First-principles data

compound, space group, system, theory, volume [Å³/atom], experiment
ordered GaTe0.5Se0.5, No. 186, -, LDA, 26.2, -
ThCr2Si2-type BaPd2As2, -, under 3 GPa, optPBE-vdW, 21.2, -
Y3ScO6, No. 148, (10-10) plane strained biaxially by +1.5%, HSE06, 14.3, -
Y2C electride, R-3m, -, vdW-DF-C09, 22.1, volume = 22.71 Å³/atom (diffraction)